At the PET-OMAD-S (machine-learned potential) level, GeO8Ti3 (space group No. 115) shows a volume per atom of 23.3 Å³/atom.

When unstrained MgTe (P63mc) is measured, the volume is 32.42 Å³/atom (diffraction). At the mBEEF level, MgTe (space group No. 160) (ε_biax = -0.5% in the (0001) plane) shows a volume per atom of 33.5 Å³/atom.